DFT results

Q: What does HSE06 give for SrInPbH in P3m1?
A: The calculated band gap is 0.30 eV.

Q: What does r2SCAN give for Pb2SnF6 in Aem2?
A: The calculated band gap is 3.89 eV.

Q: What does r2SCAN+rVV10 give for Tl2TiO3 in Pnma?
A: The calculated band gap is 2.10 eV.

Q: What does r2SCAN+rVV10 give for IOCl in P2_1?
A: The calculated band gap is 1.07 eV.

Task: estimate the G0W0 with spin-orbit coupling result for LiInS2 in Pna21.
Answer: calculated band gap 3.88 eV
In experiments on it, the band gap is 3.72 eV (orthorhombic wurtzite-type (beta-NaFeO2 type), single crystal, 80 K, optical absorption edge).

Q: What does r2SCAN+rVV10 give for tungsten disulfide in P31m?
A: The calculated band gap is 0.66 eV.
In experiments on WS2 (layered van der Waals crystal, P63/mmc), the band gap is 1.4 eV (300 K, ionic liquid-gated ambipolar transistor transfer curves).

Q: What does r2SCAN+rVV10 give for TlCu4Te4 in C2/m?
A: The calculated band gap is 0.00 eV.

Task: estimate the HSE06 result for lanthanum calcium oxyborate in Cm.
Answer: calculated band gap 6.06 eV

Q: What does r2SCAN+rVV10 give for La2PtI2 in P-3m1?
A: The calculated band gap is 0.00 eV.

Q: What does HSE06 give for K3CuMo2O8 in C2?
A: The calculated band gap is 3.49 eV.

Q: What does HSE06 give for InSb2S4I in C2/m?
A: The calculated band gap is 1.43 eV.

Q: What does HSE06 give for NaBaCoH6 in P63mc?
A: The calculated band gap is 4.43 eV.